Crystal  Symmetry  experiment  Theory  Bulk modulus [GPa]
LuTi3H8  Pm-3m  -  DFT (PBEsol)  134
YB2C2  P4/mbm  bulk modulus 116 GPa (polycrystal)  PET-OMAD-S (machine-learned potential)  185